Computed values

Zr2S (P63/mmc), +0.75% uniaxial strain along [0001]; HSEsol; average DOS within approximately ±0.2 eV of the Fermi level: 0.321 states/eV per atom; strain energy: 0.830 meV atom⁻¹; uniaxial tensile stress (negative in compression): 1.823 GPa
ordered Cd0.25Zn0.75Se0.25Te0.25S0.5 (Amm2); HSE06; mass density: 4.960 g/cm^3; mean nearest-neighbor separation: 2.443 Å; unit-cell parameter a: 4.079 Å; lattice parameter b: 8.214 Å; lattice parameter c: 11.57 Å; average distance from Te to its 4 nearest neighbors: 2.628 Å
Al6SbAs5 (Cm); r2SCAN; formation enthalpy: -0.3 eV atom⁻¹
cadmoselite (cadmium selenide), at 8 GPa; r2SCAN+D4; atomic volume: 26 Å³/atom [experiment: CdSe (P63mc) at ambient pressure: volume = 28.05 Å³/atom (diffraction)]
Li2CaOSe (P4/mmm); r2SCAN+D4; electron effective mass: 0.40 m_e
NaZrPO5 (C2/c); PBEsol; atomic volume: 13 Å³/atom
Zr2Sn (P4/nmm); PET-OMat-S (machine-learned potential); highest zone-center phonon frequency of the computed cell: 234.3 cm-1
ordered Cd0.5Mg0.5Se (P4/mmm); LDA; lowest ω_opt(Γ) (< 0 if imaginary): 50.60 cm-1
TiWCN (I41md); vdW-DF2; atomic volume: 11 Å³/atom
BaCaAuGa (R3m), on the lattice of BaCaIrGa; PBEsol; c-axis resistivity–mean free path product: 24.46 10⁻¹⁶ Ω m²
MoAl3 (P63/mmc); PET-OMat-S (machine-learned potential) (remark: without LO-TO splitting); maximum zone-center phonon frequency (no LO-TO splitting): 362 cm-1
ZrNb2TaS8 (P3m1); optPBE-vdW; average DOS within approximately ±0.4 eV of the Fermi level: 0.576 states/eV per atom
GaSbSe (Pm); rVV10; highest zone-center phonon frequency of the computed cell: 247.5 cm-1
copper indium telluride (I-42d); HSE06; computed lowest direct band-gap energy E_dir: 0.977 eV [experiment: band gap = 0.95 eV]
ordered Cs0.5K0.5ZnP (P-3m1); PET-OMat-S (machine-learned potential) (remark: without LO-TO splitting); maximum zone-center phonon frequency (no LO-TO splitting): 297 cm-1
gallium nitride (Cmc21); HSE06; computed bandgap energy: 3.2 eV [experiment: GaN (wurtzite, P63mc): band gap = 3.4 eV (at Γ)]